## Al (space group I-43m), spin polarisation off
r2SCAN results
volume: 16.4 Å³/atom
experiment: Al (Fm-3m): volume 16.60 Å³/atom (diffraction)

## La8Mg2P3S6 (space group R-3m), wavelength: 555, thickness: 200
PBEsol results
redness a*: -4
yellowness b*: -11
chroma C*: 12
share of sunlight that a flat surface absorbs: 51 %
transmittance of daylight through a film 200 nm thick: 2 %
width of the hyperbolic range of photon energy: 0.00 eV

## PbInSeI (space group Pmmn)
r2SCAN+rVV10 results
density: 6.85 g/cm³
energy above competing phases: 60 meV/atom
cohesive energy: 3.00 eV/atom

## YCoC2 (2 1 1) surface (space group Amm2), spin polarisation off
r2SCAN results
surface energy: 1.90 J/m2

## MgMoO4 (space group F-43m)
r2SCAN results
formation energy: -2.42 eV/atom
experiment: MgMoO4 (C2/m): formation enthalpy -329.9 kcal/mol (298 K)

## LuAu2ScSe2S2 (0 0 1) surface (space group Pmc2_1)
r2SCAN results
surface energy: 0.38 J/m2

## BiAsO4 (0 0 1) surface (space group I4_1/a)
r2SCAN results
surface energy: 0.61 J/m2

## Li2MgNb4O8 (space group R-3m)
evGW0 results
calculated band gap: 2.41 eV

## Mg2RhSi2 (space group C2/m), (20-1) surface
r2SCAN results
surface energy: 1.04 J/m2

## MoO3 (space group P6_3)
r2SCAN+U results
density: 4.90 g/cm³
energy above competing phases: 52 meV/atom
experiment: MoO3 (Pnma): density 4.7 g/cm³ (given as relative density)

## LiCu2Mn6Te9 (space group Pmmn)
r2SCAN+DMFT at 600 K with no U on the anions and a fixed double counting results
daylight transmittance of a metal's 10 nm film by DMFT: 54 %
paramagnet's gap in DMFT's optics: 0.0 eV
weight of the conductivity under 0.5 eV by DMFT, as a share of the bands': 53 %
absorption coefficient at 5000 nm by DMFT: 11.6 per μm
reflectance at 5000 nm by DMFT: 63 %
solar absorptance of a flat surface by DMFT: 67 %

## Sc2Ti2MoIn (space group P4/mmm), (103) surface
PBEsol results
work function: 4.11 eV

## Ba3Ta2O7 (space group I4/mmm)
G0W0@r2SCAN results
narrowing of the bands at the Fermi level by G0W0 from r2SCAN: 4 %
occupied bandwidth by G0W0 from r2SCAN: 1.15 eV
quasiparticle weight Z at the Fermi level by G0W0 from r2SCAN: 0.63

## Ba3Hf2TiS9 (space group P6_3/mmc)
r2SCAN with the gap of HSE06, with independent particles results
film's extinction coefficient k at 248 nm: 1.06
film's refractive index n at 248 nm: 2.00

## Ba2Sn (space group P6_3/mmc)
HSE06 results
density: 5.16 g/cm³
energy above competing phases: 47 meV/atom

## Li2Si(CN2)3 (space group R-3c)
r2SCANh results
volume: 9.6 Å³/atom

## PbFe2O4 (space group Ama2)
r2SCAN+U results
volume: 15.6 Å³/atom

## TiVO3 (space group R-3)
HSE06, on the structure from r2SCAN+U, of the electrons alone, at long wavelengths results
refractive index in HSE06: 2.776
birefringence in HSE06: 0.264

## Ni2Be2Si (space group P-3m1)
a learned potential, on a structure that the potential relaxed and DFT didn't results
volume by a learned potential, on a structure that it relaxed and DFT didn't: 10.84 Å³ per atom
formation energy by a learned potential, on a structure that it relaxed and DFT didn't: -0.237 eV per atom
energy above rivals by a learned potential, on a structure that it relaxed and DFT didn't: 196 meV per atom

## Mg3In3As3Se2S (space group Pmm2)
HSE06 results
formation energy: -0.86 eV/atom

## Tl6Ti2O7 (space group C2/m), start: HSE06
G0W0@HSE06 (with r2SCAN's spin-orbit coupling added) results
least direct gap by G0W0 from HSE06 with spin-orbit coupling: 2.52 eV
excess of the least direct gap over the band gap by G0W0 from HSE06 with spin-orbit coupling: 0.03 eV

## HfTaCP (space group Pnnm)
PBEsol results
shear modulus: 153 GPa
Young's modulus: 375 GPa

## LaOsGe3 (1 0 0) surface (space group I4mm)
r2SCAN+rVV10 results
surface energy: 1.44 J/m2

## LiTaO2 (space group R3m)
DD-r2SCANH with spin-orbit coupling results
calculated band gap: 2.71 eV